Simulation summary

When Mn (I-43m) is measured, the bulk modulus is 131 GPa (powder, X-ray diffraction in a diamond anvil cell to 42 GPa). Calculations on Mn (Fm-3m) with DFT-PBEsol yield a bulk modulus B of 311 GPa.
In experiments on InAs (F-43m), the bulk modulus is 60 GPa (zincblende). With RPBE, we obtain for InAs (indium arsenide) a bulk modulus B of 44 GPa.
Calculations on the Al-Ni compound Al3Ni (Pm-3m, cubic) with DFT-PBE yield a bulk modulus B of 111 GPa.
With PET-OMat-S (machine-learned potential), we obtain for CuNiRh4S8 (F-43m) a bulk modulus B of 112 GPa.
When HgTe (F-43m) is measured, the bulk modulus is 44 GPa (zincblende). With DFT-PBEsol, we obtain for coloradoite (mercury telluride) a bulk modulus B of 43 GPa.
With PET-OMAD-S (machine-learned potential), we obtain for ZrTiSi2 (Pmn21) a bulk modulus B of 142 GPa.
Experiment gives Mg2SiO4 (Fd-3m) a bulk modulus of 184 GPa (spinel, 300 K). With MACE-MPA-0 (machine-learned potential), we obtain for γ-magnesium orthosilicate a bulk modulus B of 161 GPa.
Calculations on Mg2Zn2Br3Cl5 (P1, triclinic) with PET-OMat-S+D3(BJ) (machine-learned potential) yield a bulk modulus B of 23 GPa.